| Formula | Symmetry | Case | Theory | Remark | Result | measured |
|---|---|---|---|---|---|---|
| SrIBr | P4/nmm | - | HSEsol | - | calculated band gap 4.66 eV | SrIBr (Pnma): optical gap 5.7 eV (78 K) |
| RuZnP | P4/nmm | - | r2SCAN | - | density 7.49 g/cm³; cohesive energy 4.12 eV/atom; states at Fermi level 0.425 per eV per atom | - |
| CsEuI$_3$ | Pnma | - | PBE | - | net magnetic moment 1.40 μB per atom | - |
| MgTiSeCl$_3$ | P2$_1$/m | - | r²SCAN+U+rVV10 | - | density 3.13 g/cm³; energy above competing phases 17 meV/atom | - |
| Rh$_3$SeI$_7$ | P3m1 | - | r²SCAN+rVV10 | - | volume 29.6 Å³ per atom | - |
| Na$_2$HgO$_2$ | I4/mmm | - | an optimally tuned hybrid with spin-orbit coupling | - | calculated band gap 3.77 eV | - |
| Ca3Cr2O6 | C2/m | double counting: following, kelvin: 600 | PBEsol+DMFT at 600 K, paramagnetic | - | gap of the paramagnet by DMFT 2.7 eV; paramagnet's largest lasting local moment along one axis by DMFT 2.9 μB; largest instantaneous local moment along one axis by DMFT 3.08 μB | - |
| RaPtO$_3$ | C2/m | - | vdW-DF3-opt2 | - | volume 16.1 Å³ per atom | - |
| CaSm$_3$C | Pm$\bar{3}$m | - | PBEsol | - | energy to lift an f electron into the empty bands, in the Hubbard-I limit 5.1 eV | - |
| D023 MnPd$_3$ | - | - | r2SCAN | - | formation energy -0.36 eV per atom | - |
| Ba$_2$CaAl$_3$Si$_3$ | P$\bar{3}$1m | - | r2SCAN | - | formation energy -0.44 eV per atom | - |
| VPSO$_7$ | P2$_1$ | - | r²SCAN+rVV10 | the magnetic order is undecided | net magnetic moment 0.20 μB per atom | - |